Computed values

ZnInNO (Pmc2₁, orthorhombic)
functional: HSE06
mean atomic volume: 13.7 Å³ per atom

ordered Sc₀.₈Ga₀.₂N (Immm, orthorhombic)
functional: PBEsol
mean atomic volume: 10.9 Å³ per atom

LaScSe2 (R-3m)
functional: r²SCAN
mean atomic volume: 24.2 Å³ per atom

CdHgAsBr (Pmma, orthorhombic)
functional: HSE06+D3
mean atomic volume: 31.6 Å³ per atom

Mn4AlSnC2 (P-6m2)
functional: r²SCAN
remark: not the ground state; doubtful
mean atomic volume: 12.4 Å³ per atom

intermetallic CoAuIn (Imma, orthorhombic)
functional: r²SCAN
mean atomic volume: 19.0 Å³ per atom

BeZnSeTe (P3m1)
functional: MS1
mean atomic volume: 22.8 Å³ per atom

ordered Sn₀.₆Si₀.₂Ge₀.₂ (Imma, orthorhombic)
functional: GFN1-xTB (tight binding)
mean atomic volume: 28.9 Å³ per atom

indium aluminum sulfide InAlS₃ (C2/m, monoclinic)
functional: MACE-MPA-0+D3(BJ) (machine-learned potential)
mean atomic volume: 22.6 Å³ per atom

yttrium tetraboride (P4/mbm, tetragonal)
functional: r²SCAN
mean atomic volume: 10.1 Å³ per atom
observed: volume = 10.16 Å³/atom (diffraction)

Tl₃WO₃F₃ (R3, rhombohedral)
functional: PBEsol
mean atomic volume: 18.3 Å³ per atom

B1 magnesium sulfide
functional: AM05
mean atomic volume: 17.8 Å³ per atom
observed: volume = 17.61 Å³/atom (diffraction)

vacancy-ordered double perovskite rubidium hexabromotitanate(IV)
functional: PBEsol
mean atomic volume: 31.2 Å³ per atom

intermetallic Y₆Rh₅Ga (Immm, orthorhombic)
functional: MACE-MPA-0 (machine-learned potential)
mean atomic volume: 20.8 Å³ per atom

Cd₃ZnS₃Se (Cm, monoclinic)
functional: r²SCAN
mean atomic volume: 24.7 Å³ per atom

intermetallic WCo₂Ni (I4/mmm, tetragonal)
functional: LDA
mean atomic volume: 11.1 Å³ per atom

InGa₃TeSe₂S (Pm, monoclinic)
functional: rev-vdW-DF2
mean atomic volume: 26.9 Å³ per atom

intermetallic Pd₈Ag (I4/mmm, tetragonal)
functional: r²SCAN
mean atomic volume: 15.2 Å³ per atom

intermetallic VZnPt₇ (Imm2, orthorhombic)
functional: MACE-MPA-0 (machine-learned potential)
mean atomic volume: 15.1 Å³ per atom

TiNi3 (I4/mmm)
functional: MEAM (force field)
mean atomic volume: 12.0 Å³ per atom
observed: TiNi3 (P63/mmc): volume = 11.67 Å³/atom (diffraction)

Cu3NiAl4 (P4/mmm)
functional: PBEsol
mean atomic volume: 12.5 Å³ per atom

Pd₂FePt₃Co₂Ni₂ (I4mm, tetragonal)
functional: PET-OMat-S (machine-learned potential)
mean atomic volume: 13.4 Å³ per atom

strontium iridium silicide SrIr₂Si₂ (Fmmm, orthorhombic)
functional: PET-OMAD-S (machine-learned potential)
mean atomic volume: 17.5 Å³ per atom

lanthanum iron silicide LaFeSi₃ (I4mm, tetragonal)
functional: r2SCAN+rVV10
mean atomic volume: 16.8 Å³ per atom

W2Mo2NbCrC6 (Cm)
functional: MS-B86bl
mean atomic volume: 10.3 Å³ per atom

hafnium zirconium nitride HfZr₂N (C2/m, monoclinic)
functional: r²SCAN
mean atomic volume: 18.1 Å³ per atom

indium sulfide In₂S₅ (C2/m, monoclinic)
functional: r2SCAN+D3(BJ)
mean atomic volume: 23.6 Å³ per atom

intermetallic HfPd₄In₃ (I4/mmm, tetragonal)
functional: r²SCAN
mean atomic volume: 17.5 Å³ per atom

intermetallic CuAl₆ (C2/m, monoclinic)
functional: PET-OMAD-S (machine-learned potential)
mean atomic volume: 15.4 Å³ per atom

TiWAg3Al3 (Pmmm)
functional: PBEsol
mean atomic volume: 15.9 Å³ per atom

ordered Ti₂Ge₀.₅Si₀.₅ (P4/mcc, tetragonal)
functional: r²SCAN
mean atomic volume: 15.8 Å³ per atom

cadmium sulfide (P4₂/mnm, tetragonal)
functional: Stillinger-Weber (force field)
mean atomic volume: 27.3 Å³ per atom
observed: CdS (F-43m): volume = 24.81 Å³/atom (diffraction)